According to DFT-PBEsol, Ti4Al2Bi in P4/nmm has a volume of 17.4 Å³ per atom. According to r²SCAN+rVV10, Pb2Ti3O8 in C2/m, monoclinic has a volume of 13.6 Å³ per atom. At the optB86b-vdW level, RbK3Cu4Se4 in P-3m1 shows a volume of 24.4 Å³ per atom. According to DFT-r2SCAN, Hg2In30O46(O2) in P1, triclinic has a volume of 13.2 Å³ per atom. At the DFT-r2SCAN level, CsLiMg2O3 in Ama2, orthorhombic shows a volume of 14.5 Å³ per atom. According to r²SCAN+D4, Sb2Te3 in Pmma, orthorhombic has a volume of 33.7 Å³ per atom. When Sb2Te3 (R-3m) is measured, the volume is 31.24 Å³/atom (diffraction). At the DFT-r2SCAN level, CaHf3N4 in R-3m, rhombohedral shows a volume of 12.2 Å³ per atom. According to DFT-r2SCAN, Mg3Cu3Ga8 in Immm, orthorhombic has a volume of 16.3 Å³ per atom. At the DFT-r2SCAN level, Sr10PbBi4HfO24 in P-1, triclinic shows a volume of 15.1 Å³ per atom. At the DFT-r2SCAN level, AcAl4 in I4/mmm, tetragonal shows a volume of 22.4 Å³ per atom. According to DFT-r2SCAN, NaIn2AlF6 in Fm-3m, cubic has a volume of 14.3 Å³ per atom. According to DFT-r2SCAN, Ti2C in P-3m1 has a volume of 13.3 Å³ per atom.